Calculated properties

formula & space group & case & theory & remark & result & experimental value \\
\hline
monoclinic C2Br6Zn & P21/c & at a pressure of 2 GPa & rVV10 & - & calculated band gap 1.82 eV & - \\
orthorhombic ordered Ga0.75Al0.25P0.25As0.75 & Pmm2 & - & GW (G0W0 from HSE06) & - & calculated band gap 2.07 eV & - \\
MgGeO3 & R3 & R3 order with 88% unlike pairs & SevenNet-0 (machine-learned potential) & - & volume 9.9 Å³ per atom & MgGeO3 (C2/c): volume 10.88 Å³/atom (293 K, diffraction) \\
MgNi4Ga3 & R-3m & - & DFT (PBEsol) & - & formation energy -0.41 eV per atom & - \\
tetragonal V2PdLi & P4/mmm & - & HSE06 hybrid DFT & doubtful: the cell is unstable against strain in DFT & elastic constant C11 117.8 GPa; elastic constant C12 203.8 GPa; elastic constant C13 96.80 GPa; elastic constant C33 226.3 GPa; elastic constant C44 62.25 GPa & - \\
orthorhombic ordered Ba0.5Ca0.5Mg2As2 & Cmmm & - & PBEsol+D3 & - & volume 23.5 Å³ per atom & - \\
monoclinic Ti3Co2RuSi3 & Cm & - & r2SCAN meta-GGA & - & density of states within about 0.2 eV of the Fermi level 0.677 states/eV per atom & - \\
lithium niobate-type magnesium titanate & - & +2% biaxial strain parallel to (0001), zero out-of-plane strain & r²SCAN+rVV10 & doubtful & mean electron effective mass 2.00 electron masses & - \\
tetragonal NaAgTlPO4 & I-4 & - & HLE17 & doubtful & hole mass (harmonic mean over directions) 1.848 m_e & - \\
tetragonal Ag2CuAl2 & I4mm & - & vdW-DF3-opt1 & - & formation energy -0.07 eV per atom & - \\
tetragonal CFN & P4/nmm & - & HSE06+D3 & - & mean electron effective mass 0.72 electron masses & - \\
tetragonal CaRu2BSi2 & P4/mmm & - & r2SCAN meta-GGA & - & density of states within about 0.2 eV of the Fermi level 0.302 states/eV per atom & - \\
trigonal ordered Mg0.375Hg0.125Zn0.5Se & P3m1 & biaxial ε∥ = -2%, (0001) plane & r2SCAN meta-GGA & - & volume 24.2 Å³ per atom & - \\
rhombohedral Pb3Ge3Si2 & R3m & - & PET-OMat-S (machine-learned potential) & - & elastic constant C11 64.33 GPa; elastic constant C12 24.78 GPa; elastic constant C13 34.49 GPa; elastic constant C33 80.49 GPa; elastic constant C44 -3.02 GPa & - \\
CuS2C2O6Cl6 & P-1 & - & mBEEF & doubtful: it includes the strain energy of another functional's geometry & formation energy -0.72 eV per atom & - \\
cubic NiCuGaAl & F-43m & - & SCAN & - & formation energy -0.39 eV per atom & - \\